Simulation summary

Crystal  Space group  Theory  Volume [Å³ per atom]  measured
Ba1 O9 Sn3 Sr2  P-3m1  rigid-ion Morse (force field)  13.7  -
Al3 P1 Sb2  I-4m2  MACE-MPA-0+D3(BJ) (machine-learned potential)  25.6  -
Ba1 Ge3  R-3m  GGA-PBE  25.6  -
A15 Nb3Ga  -  GGA-PBEsol  16.8  volume 17.21 Å³/atom (diffraction)
Al1 N3 Y2  Immm  GGA-PBE  12.9  -
Ca4SiI4  P-43m  PET-OMAD-S (machine-learned potential)  41.5  -
Ca4Bi2S  Fmmm  GGA-PBEsol  31.0  -
As1 In3 N1 P1  Cm  MACE-MPA-0+D3(BJ) (machine-learned potential)  22.4  -